Calculated properties

[PET-OMat-S (machine-learned potential)] Pb3F5I [Cmc21, No. 36]: atomic volume = 21 A^3/atom
[PBE] ZrTiO4 [Cmmm], +1% biaxial strain in the (001) plane: atomic volume = 12 A^3/atom
[PBE] intermetallic Ag4Bi [Ccce, No. 68], pressure: 1.5 GPa: atomic volume = 22 A^3/atom
[PET-OMat-S (machine-learned potential)] GaSc5N6 [P-6m2], +1.5% uniaxial strain along [0001]: atomic volume = 13 A^3/atom
[PBEsol] LaCu2Ge2 (lanthanum copper germanide) [I4/mmm, No. 139]: atomic volume = 18 A^3/atom
[MACE-MPA-0 (machine-learned potential)] TiSi2O6 [C2], +0.5% biaxial strain in the (100) plane: atomic volume = 15 A^3/atom
[PBE+D3(BJ)] KPb2PCl2 [P-6m2], at 2 GPa: atomic volume = 27 A^3/atom
[PBEsol] tantalum(V) oxide [Pmmn, No. 59], ε_biax = +3% in the (100) plane: atomic volume = 14 A^3/atom [lab value: unstrained Ta2O5 (Pmmm): volume = 12.73 Å³/atom (diffraction)]
[PBEsol] KAlTe2 (potassium aluminum telluride) [I4/mcm, No. 140]: atomic volume = 31 A^3/atom
[PBEsol] 21R-carborundum, ε_biax = -2% in the (0001) plane: atomic volume = 10 A^3/atom [lab value: unstrained SiC (P3m1): volume = 10.34 Å³/atom (diffraction)]
[PBEsol] layered perovskite MoSr2O4: atomic volume = 14 A^3/atom
[r2SCAN] Ba2SnPbO6 (barium tin lead oxide) [P4/mmm, No. 123], P4/mmm ordering, 67% unlike pairs: atomic volume = 15 A^3/atom
[PBEsol] CrW2CN2 [Imm2] (remark: not the ground state): atomic volume = 10 A^3/atom
[PET-OMat-S (machine-learned potential)] Sb [Im-3m]: atomic volume = 27 A^3/atom [lab value: Sb (R-3m): volume = 30.14 Å³/atom (diffraction)]
[SevenNet-0 (machine-learned potential)] Cd2InAl3O8 (cadmium indium aluminum oxide) [Cm, No. 8]: atomic volume = 12 A^3/atom
[SevenNet-0 (machine-learned potential)] ordered MnP0.5As0.5 [Pmc21, No. 26], ε_biax = -1.5% in the (001) plane: atomic volume = 13 A^3/atom
[PBEsol] In2AlGaO6 (indium aluminum gallium oxide) [Cm, No. 8], ε_biax = +0.75% in the (001) plane: atomic volume = 12 A^3/atom
[r2SCAN] Cr2Ga [I4/mmm]: atomic volume = 12 A^3/atom
[vdW-DF-C09] Sr2BiTaO6 (strontium bismuth tantalum oxide) [P21/c, No. 14]: atomic volume = 15 A^3/atom
[PBEsol] HfCdMgGeO6 [R3, No. 146]: atomic volume = 11 A^3/atom
[PBEsol] NbW2MoC4 (niobium tungsten molybdenum carbide) [Cmm2, No. 35]: atomic volume = 11 A^3/atom
[MACE-MPA-0 (machine-learned potential)] CaGeSn2O6 [P4/mmm, No. 123]: atomic volume = 13 A^3/atom
[MACE-MPA-0 (machine-learned potential)] IrPd2NiGe2 [P-4m2]: atomic volume = 15 A^3/atom
[PBE] NaNiSe2 (sodium nickel selenide) [C2/c, No. 15], ε_biax = +1% in the (001) plane: atomic volume = 23 A^3/atom